Computed values

According to r2SCAN+D3(BJ)-ATM, K2HgSeTe(010) [P21/m] (9.1 Å film) has an ionization potential (IP) of 4.76 eV.
According to HSE06, wolframite-type gallium orthotantalate has a theoretical largest spacing between adjacent energy levels near the Fermi level of 5.134 eV and a theoretical energy separation between the highest filled and lowest empty states of 5.134 eV. When it is measured, the band gap is 4.61 eV (powder, diffuse reflectance).
At the r2SCAN+D3(BJ) level, alpha-elemental boron shows a theoretical Eg (direct) of 2.042 eV. In the lab, B (amorphous) shows a smallest direct gap of 2.08 eV (298 K, onset of direct absorption, tentative assignment, 0.37 um film, optical absorption).
According to PBEsol, BaAuO2(10-10) [R-3m] (10.9 Å film) has a density of states within about 0.2 eV of the Fermi energy of 1.487 states/eV per atom.
At the HSE06 level, a Hf substitutional on Ti in TiPtNiZn [I-4m2] (1 in 8) shows a ΔE_sub of -0.01 eV.
At the r²SCAN level, LaFeO3 [Imma] shows a density of states within about 0.4 eV of the Fermi energy of 0.185 states/eV per atom, a spin polarization P close to the Fermi level of -32.43 % and a largest local magnetic moment (spin contribution) of 4.037 μB. Experiment gives LaFeO3 (orthorhombic perovskite, Pnma) an ordered moment of 4.6 μB (for Fe).
According to PBEsol, a neutral C vacancy (next to 2 C) in YC2 [C2/m] (24-atom cell, Y-rich) has a formation energy of 1.19 eV.
According to PBEsol, LaYPS(11-20) [R3m] (4.0 Å film) has a γ_surf of 1.20 J/m^2.
According to MACE-MPA-0 (machine-learned potential), CoNiCu5 [C2/c] has a formation energy from the elements of 0.09 eV/atom.
At the HISS level, a thin film exposing the (001) face of CsHg2GaSe4 (about 9 Å thick (on the ordered crystal's own axes), with Zn for the outermost Hg) shows an E_vac − E_CBM of 3.57 eV.
According to r²SCAN, Sc3Fe8Ga [R3m] (remark: doubtful: it includes the strain energy of another functional's geometry) has a formation energy from the elements of -0.10 eV/atom.
According to PBEsol, a neutral Ag monovacancy in AgZn4 [C2/m] (30-atom cell, Zn-rich) has a formation energy of 0.52 eV.